DFT results

Formula  Symmetry  Case  Functional  Remark  Result  expt.
PtSn  P213  -  HSE  -  mean atomic volume 19.6 Å³/atom  PtSn (P63/mmc): volume = 19.81 Å³/atom (diffraction)
Rb2PdCl2FBr  Amm2  -  GGA-PBEsol  -  Hill shear modulus 7.96 GPa; aggregate Young's modulus Y (VRH) 19.96 GPa; highest Γ-point phonon frequency of the simulation cell 417.1 1/cm; Poisson's ratio ν$_{H}$ in the Hill approximation 0.254; polycrystalline P-wave velocity 2.575 km s⁻¹; transverse elastic wave velocity in the polycrystal 1.478 km s⁻¹  -
hexagonal YNi$_{3}$Mn$_{2}$  P6/mmm  -  r²SCAN  -  mean density of states in a window of roughly ±0.2 eV centred on E$_{F}$ 0.463 states/eV per atom; spin polarisation near the Fermi level -32.57 %; highest spin magnetic moment among all atomic sites 3.612 Bohr magnetons  -
Hf2ZrTiN4  P4mm  -  PET-OMat-S (machine-learned potential)  -  Hill shear modulus 139.0 GPa; aggregate Young's modulus Y (VRH) 351.3 GPa; single-crystal elastic constant C11 436.8 GPa; single-crystal elastic constant C12 203.0 GPa; single-crystal elastic constant C13 114.2 GPa; single-crystal elastic constant C33 495.5 GPa  -
tetragonal Zn$_{2}$PtAg  P4/mmm  -  HSE  -  mean density of states in a window of roughly ±0.2 eV centred on E$_{F}$ 0.174 states/eV per atom  -
orthorhombic In$_{5}$NP$_{4}$  Imm2  -  r²SCAN  without LO-TO splitting  highest Γ-point phonon frequency 506 1/cm  -
Co3Ga2Al  P4/mmm  -  GGA-PBEsol  -  bulk modulus K 199 GPa  -
InAl3AsBi3  Amm2  -  GGA-PBEsol  -  Hill shear modulus 22.35 GPa; aggregate Young's modulus Y (VRH) 57.65 GPa; Poisson's ratio ν$_{H}$ in the Hill approximation 0.290; polycrystalline P-wave velocity 3.539 km s⁻¹; transverse elastic wave velocity in the polycrystal 1.925 km s⁻¹; Debye temperature derived from elastic moduli 203.8 K  -
ScGa3Al2  P-3m1  -  MACE-MPA-0 (machine-learned potential)  doubtful: it relaxed to a cell whose proportions differ from the given one's by over 8%  bulk modulus K 69 GPa  -
tetragonal NiPtAl$_{2}$  P4/mmm  -  GGA-PBEsol  -  calculated VBM–CBM gap 0.00 eV  -
gamma-TeO2  P212121  -2.4% uniaxial strain along [100]  GGA-PBEsol  -  calculated VBM–CBM gap 2.92 eV  unstrained TeO2 (amorphous): optical gap = 3.44 eV
monoclinic Ta$_{3}$NbAl$_{4}$  Pm  -  r²SCAN  without LO-TO splitting  highest Γ-point phonon frequency 353 1/cm  -
trigonal RbAu$_{3}$S$_{2}$  P$\bar{3}$m1  -  r²SCAN  -  reciprocal of the direction-averaged inverse hole effective mass 0.496 m0  -
monoclinic ZnTeO$_{4}$  P2/c  -  DFT-LDA  -  calculated minimum vertical band gap 1.325 eV  -
tetragonal WNi$_{2}$Al$_{3}$  P4/mmm  -  PET-OMat-S (machine-learned potential)  -  mean atomic volume 13.1 Å³/atom  -
rhombohedral Ti$_{2}$NbW$_{3}$N$_{6}$  R3  -  MS-PBEl  -  mean density of states in a window of roughly ±0.4 eV centred on E$_{F}$ 0.325 states/eV per atom  -
monoclinic K$_{2}$PbTiTe$_{4}$  P2/m  -  GGA-PBEsol  without LO-TO splitting  highest Γ-point phonon frequency 194 1/cm  -
MAX-phase Ta$_{2}$GaC  -  -  GGA-PBEsol  -  electron-phonon resistivity at 300 K 17.8 μΩ cm  -
orthorhombic AgBC$_{4}$P$_{2}$N$_{2}$  Cmm2  -  HSE  -  calculated minimum vertical band gap 4.237 eV  -
HfZr2RuN4  I4/mmm  -  r²SCAN  -  enthalpy of formation -1.35 eV per atom  -
orthorhombic Ta$_{5}$Pd  Cmmm  -  HSE  -  enthalpy of formation -0.11 eV per atom  -
monoclinic WTlOI$_{2}$Br$_{2}$  C2/m  -  vdW-DF3-opt2  -  mean density of states in a window of roughly ±0.4 eV centred on E$_{F}$ 0.571 states/eV per atom; formation energy referenced to the C2/m phases of WTlOBr$_{4}$ and WTlOI$_{4}$ 3.573 meV per atom  -
Ca2HfZrAs4  P2/m  -  PET-OMat-S (machine-learned potential)  -  bulk modulus K 72 GPa  -
orthorhombic Pb$_{5}$Si$_{3}$  Amm2  -  HSE  -  calculated VBM–CBM gap 0.00 eV  -
trigonal GeSn$_{2}$  P3m1  -  GGA-PBEsol  -  mean atomic volume 30.8 Å³/atom  -
tetragonal K$_{2}$MgGeS$_{4}$  I$\bar{4}$2m  -  GGA-PBEsol  -  bulk modulus K 28 GPa  -
tetragonal MgAl$_{2}$GeN$_{4}$  I$\bar{4}$2m  -  SevenNet-0 (machine-learned potential)  -  Hill shear modulus 88.29 GPa; aggregate Young's modulus Y (VRH) 225.8 GPa; single-crystal elastic constant C11 243.4 GPa; single-crystal elastic constant C12 133.9 GPa; single-crystal elastic constant C13 138.6 GPa; single-crystal elastic constant C33 224.9 GPa  -
monoclinic V$_{5}$Mo  C2/m  -  PET-OMat-S (machine-learned potential)  -  mean atomic volume 13.8 Å³/atom  -
orthorhombic CsKPdCl$_{4}$  Pmmm  -3% biaxial strain in the (001) plane  GGA-PBEsol  -  softest optical mode frequency at q = 0 (negative if unstable) 56.42 1/cm; mean electronic dielectric constant ε$_{∞}$ 2.856; static refractive index n(0) averaged over directions 1.690  -
lonsdaleite germanium  -  +3% uniaxial strain along [1-100]  GFN1-xTB (tight binding)  -  strain energy per atom 6.029 meV per atom; σ (uniaxial, tension positive) 2.604 GPa  -
cubic Li$_{3}$Tl  Fm$\bar{3}$m  at 1.5 GPa  r²SCAN  -  a-axis lattice constant 6.523 Å; calculated density 5.390 g/cm³; mean nearest-neighbour distance 2.824 Å; shortest Tl–neighbor distance in the first coordination shell 2.824 Å; maximum first-shell bond length around thallium 2.824 Å; volume strain ε$_{V}$ -5.249 %  Li3Tl (Fe3Al type (D0_3), Fm-3m) at ambient pressure: a = 6.671 Å
monoclinic BiInSb$_{2}$S$_{6}$  Cm  at 4 GPa  r2SCAN+D4  -  calculated VBM–CBM gap 0.87 eV  -